[HISS] Mg2ZnCd3Se4Te2 in Cm: V/N = 28.9 A^3/atom
[DFT-HSE06] CdZn3Se2Te2 in Pm, -2.4% biaxial strain in the (010) plane: unit-cell parameter a = 7.207 Å, unit-cell edge length b = 4.350 Å, length of lattice vector c = 7.233 Å, mass per unit volume = 5.611 g/cm^3, avg. NN distance rNN = 2.509 Å, minimum first-shell distance around Se = 2.430 Å
[GFN1-xTB (tight binding)] zinc-blende SiGe in F-43m, +1% biaxial strain in the (110) plane: V/N = 23.5 A^3/atom
[DFT (LDA)] BN in P-6m2, +1.5% strain applied along the [0001] axis (remark: without LO-TO splitting): ω_max(Γ) = 1382 1/cm [observed: unstrained BN (hexagonal layered (h-BN), P63/mmc): highest zone-centre phonon = 1365 cm⁻¹ (powder, Raman spectroscopy)]
[r2SCAN+D3(BJ)] TeAsCl in P3m1 (remark: without LO-TO splitting): ω_max(Γ) = 247 1/cm
[PET-MAD-S 1.6+D3(BJ) (machine-learned potential)] HfZrS2Se2 in Cm: minimum optical phonon frequency ω_min at the Γ point (imaginary modes negative) = 61.73 1/cm
[HISS] AlIn2Ga2As5 in Cm: V/N = 24.5 A^3/atom
[PBEsol+DMFT] PdSi2 in Fm-3m, on the lattice of PdAl2: largest screened d-shell local moment in the paramagnetic phase = 0.013 μ_B, largest instantaneous d-shell moment m_inst = 0.797 μ_B, quasiparticle mass renormalization = 1.008
[DFT-PBEsol] AuInI4 in I-4: hole eff. mass (directional harmonic avg.) = 0.660 m0, polycrystalline shear modulus in the Voigt-Reuss-Hill approximation = 5.24 GPa, polycrystalline Young's modulus (Hill) = 12.96 GPa, elastic stiffness coefficient c11 = 11.38 GPa, elastic stiffness coefficient c12 = 4.45 GPa
[r2SCAN+SOC] HfTi3CN2 in Imm2: V/N = 11.8 A^3/atom
[SevenNet-l3i5 (machine-learned potential)] SrCaAu2As2 in Imm2: ΔEf = -0.90 eV atom⁻¹
[r2SCAN+SOC] ZrNbGaC in P-6m2: V/N = 15.6 A^3/atom
[PBEsol+D3(BJ)] Mg2HgZn5S8 in P3m1: V/N = 20.5 A^3/atom
[DFT-PBEsol] LiBaScSb2 in I-4m2: minimum optical phonon frequency ω_min at the Γ point (imaginary modes negative) = 69.01 1/cm
[PBEsol+DMFT] HfNbMn2 in P4/mmm: largest screened d-shell local moment in the paramagnetic phase = 0.330 μ_B, largest instantaneous d-shell moment m_inst = 1.899 μ_B, quasiparticle mass renormalization = 1.399
[DFT-HSE06] Rb2LaYTe4 in P2/m: calculated band gap = 2.14 eV